{"formula": "monoclinic Cs-Rb-Cd-Pb compound Cs3RbCd2Pb2", "sg": "Pm", "case": "aluminum substitutional on lead (8-fold site), 1 in every 8 substituted", "xc": "M06-SX", "computed widest gap near the Fermi level [eV]": 0.518, "computed gap between filled and empty levels [eV]": 0.518, "net spin moment of the cell [μB]": 1, "largest spin moment on one atom [μB]": 0.082}
{"formula": "delafossite CuInO2", "sg": "R-3m", "case": "iridium substitutional on copper, 1 in every 13 substituted", "xc": "DD-r2SCANH", "computed widest gap near the Fermi level [eV]": 1.648, "computed gap between filled and empty levels [eV]": 1.648, "net spin moment of the cell [μB]": 2, "largest spin moment on one atom [μB]": 1.655}
{"formula": "monoclinic Al7As2P5", "sg": "Cm", "xc": "HSE", "computed widest gap near the Fermi level [eV]": 2.100, "computed gap between filled and empty levels [eV]": 2.100}
{"formula": "MgCd2Zn3Te6", "sg": "Pmm2", "xc": "AK13", "computed widest gap near the Fermi level [eV]": 2.206, "computed gap between filled and empty levels [eV]": 2.206}
{"formula": "rhombohedral indium sulfide In2S3", "sg": "R-3c", "case": "tellurium substitutional on sulfur, 1 in every 24 substituted", "xc": "HISS", "computed widest gap near the Fermi level [eV]": 1.644, "computed gap between filled and empty levels [eV]": 1.644, "expt.": "undoped In2S3 (beta, tetragonal, I41/amd): band gap = 2.0 eV (single crystal, optical absorption)"}
{"formula": "tetragonal SiS2", "sg": "I-42d", "case": "Pb substituting for Si, 25% Pb", "xc": "HSE", "computed widest gap near the Fermi level [eV]": 2.493, "computed gap between filled and empty levels [eV]": 2.493}
{"formula": "monoclinic InO4V", "sg": "C2/m", "case": "silver substitutional on indium (site 2 of 2), 1 in every 4 substituted", "xc": "PBEsol+U", "computed widest gap near the Fermi level [eV]": 2.463, "computed gap between filled and empty levels [eV]": 0.184}
{"formula": "monoclinic cadmium zinc oxide CdZn5O6", "sg": "Pm", "case": "yttrium substitutional on zinc (site 4 of 5), 1 in every 10 substituted", "xc": "r²SCAN", "computed widest gap near the Fermi level [eV]": 0.849, "computed gap between filled and empty levels [eV]": 0.000}
{"formula": "orthorhombic As4BGaIn2", "sg": "Pmm2", "case": "sulfur substitutional on arsenic (next to 2 B), 1 in every 16 substituted", "xc": "HSE", "remark": "doubtful: the moment doesn't fit the electron count, so bands are partly filled on this k-mesh", "computed widest gap near the Fermi level [eV]": 0.395, "computed gap between filled and empty levels [eV]": 0.000, "net spin moment of the cell [μB]": 0.505, "largest spin moment on one atom [μB]": 0.215}
{"formula": "rhombohedral Ca4GeN8Sn3", "sg": "R-3m", "case": "bismuth substitutional on tin, 1 in every 6 substituted", "xc": "HSE", "computed widest gap near the Fermi level [eV]": 1.164, "computed gap between filled and empty levels [eV]": 0.000}
{"formula": "trigonal Br6KNaTe", "sg": "P312", "case": "neutral argon at an interstitial site, 27-atom simulation cell", "xc": "HSE06+SOC", "computed widest gap near the Fermi level [eV]": 2.810, "computed gap between filled and empty levels [eV]": 2.810}
{"formula": "Pt3NiO8", "case": "neutral O vacancy (next to 1 Ni and 2 Pt) in a sheet, 36-atom cell", "xc": "r²SCAN", "computed widest gap near the Fermi level [eV]": 0.729, "computed gap between filled and empty levels [eV]": 0.729}
{"formula": "orthorhombic BrI2KSr", "sg": "Cmcm", "case": "sulfur substitutional on bromine, doped with 16.7% sulfur", "xc": "GGA-PBEsol", "computed widest gap near the Fermi level [eV]": 3.286, "computed gap between filled and empty levels [eV]": 0.230}
{"formula": "MgCu2SiS4", "sg": "Pmn21", "case": "Se substituting for Mg, 1 in 4", "xc": "ωB97X", "computed widest gap near the Fermi level [eV]": 6.942, "computed gap between filled and empty levels [eV]": 6.942, "expt.": "undoped MgCu2SiS4 (Pmn21): band gap = 3.2 eV (powder, UV/Vis/NIR diffuse reflectance)"}
{"formula": "tetragonal ordered In2.5Ga0.5F4", "sg": "I-4", "case": "neutral gallium-on-indium antisite defect (8-fold site), 28-atom simulation cell", "xc": "HSE", "computed widest gap near the Fermi level [eV]": 3.149, "computed gap between filled and empty levels [eV]": 3.149}
{"formula": "orthorhombic LaPS", "sg": "Pnma", "case": "silicon substitutional on phosphorus, doped with 6.25% silicon", "xc": "HSE", "computed widest gap near the Fermi level [eV]": 0.578, "computed gap between filled and empty levels [eV]": 0.578, "net spin moment of the cell [μB]": 1, "largest spin moment on one atom [μB]": 0.175}
{"formula": "B1 OZn", "case": "sodium substitutional on zinc, 1 in every 27 substituted", "xc": "PBE0-1/3", "remark": "doubtful: the k-mesh, or the interpolation on it, may be too coarse", "computed widest gap near the Fermi level [eV]": 3.708, "expt.": "undoped OZn (hexagonal, P63mc): band gap = 3.3 eV"}
{"formula": "tetragonal ordered CaSe0.5Te0.5", "sg": "P4/mmm", "xc": "HSE", "computed widest gap near the Fermi level [eV]": 2.607, "computed gap between filled and empty levels [eV]": 2.607}
{"formula": "orthorhombic barium vanadium nitride Ba2VN3", "sg": "Cmcm", "xc": "HSE", "computed widest gap near the Fermi level [eV]": 1.798, "computed gap between filled and empty levels [eV]": 1.798}
{"formula": "rhombohedral As4Ga7P3", "sg": "R3", "xc": "GGA-PBEsol", "computed widest gap near the Fermi level [eV]": 1.012, "computed gap between filled and empty levels [eV]": 1.012}
{"formula": "hexagonal ordered In1.5Al0.5O3", "sg": "P-6m2", "case": "phosphorus substitutional on oxygen (next to 4 In), 1 in every 18 substituted", "xc": "HSE", "computed widest gap near the Fermi level [eV]": 0.668, "net spin moment of the cell [μB]": 1, "largest spin moment on one atom [μB]": 0.329}
{"formula": "monoclinic indium aluminum antimonide InAl5Sb6", "sg": "Pm", "case": "tin substitutional on antimony (site 3 of 6), doped with 8.33% tin", "xc": "DFT-LDA", "computed widest gap near the Fermi level [eV]": 0.668, "computed gap between filled and empty levels [eV]": 0.000}
{"formula": "monoclinic tungsten aluminum oxide WAlO4", "sg": "C2/m", "case": "rhodium substitutional on aluminum, 1 in every 6 substituted", "xc": "HSE", "computed widest gap near the Fermi level [eV]": 1.910, "computed gap between filled and empty levels [eV]": 1.910}
{"formula": "rhombohedral titanium iron arsenide Ti2Fe3As2", "sg": "R3m", "case": "neutral iron-site vacancy (site 2 of 3), 28-atom simulation cell", "xc": "GGA-PBEsol", "computed widest gap near the Fermi level [eV]": 0.327, "computed gap between filled and empty levels [eV]": 0.000}
{"formula": "Cd2ZnTe3", "sg": "Pm", "xc": "evGW0@r2SCAN", "computed widest gap near the Fermi level [eV]": 1.706, "computed gap between filled and empty levels [eV]": 1.706}
{"formula": "K2H2AlOF5", "sg": "Cmcm", "case": "Zn substituting for Al, 1 in 4", "xc": "HISS", "computed widest gap near the Fermi level [eV]": 7.210, "computed gap between filled and empty levels [eV]": 1.873, "net spin moment of the cell [μB]": 1, "largest spin moment on one atom [μB]": 0.334}
{"formula": "tetragonal O3SrTi", "sg": "I4/mcm", "case": "silver substitutional on titanium, 1 in every 8 substituted", "xc": "r2SCAN+rVV10", "computed widest gap near the Fermi level [eV]": 0.941, "computed gap between filled and empty levels [eV]": 0.000, "expt.": "undoped O3SrTi (I4/mcm): band gap = 3.2 eV (single crystal, 4.2 K, spectroscopic ellipsometry)"}
{"formula": "monoclinic AlAsO4", "sg": "P2_1", "xc": "HSE", "computed widest gap near the Fermi level [eV]": 6.291, "computed gap between filled and empty levels [eV]": 6.291}
{"formula": "orthorhombic hafnium palladium bismuth antimonide Hf3Pd4Bi2Sb2", "sg": "Fmm2", "xc": "HSE", "computed widest gap near the Fermi level [eV]": 0.459, "computed gap between filled and empty levels [eV]": 0.459}
{"formula": "tetragonal ordered Mg0.2Cd0.8S", "sg": "I-4", "case": "tellurium substitutional on sulfur (next to 3 Cd and 1 Mg), doped with 20% tellurium", "xc": "PBEsol+D3+SOC", "computed widest gap near the Fermi level [eV]": 1.045, "computed gap between filled and empty levels [eV]": 1.045}
{"formula": "orthorhombic tin aluminum oxide SnAl4O7", "sg": "Pmn2_1", "case": "selenium substitutional on oxygen (site 4 of 4), 1 in every 28 substituted", "xc": "HSE", "computed widest gap near the Fermi level [eV]": 4.510, "computed gap between filled and empty levels [eV]": 4.510}
{"formula": "rhombohedral aluminum chloride AlCl3", "sg": "R-3", "case": "neutral chlorine-site vacancy, 32-atom simulation cell", "xc": "HSE06+D3(BJ)", "computed widest gap near the Fermi level [eV]": 3.297, "computed gap between filled and empty levels [eV]": 2.057, "net spin moment of the cell [μB]": 1, "largest spin moment on one atom [μB]": 0.089}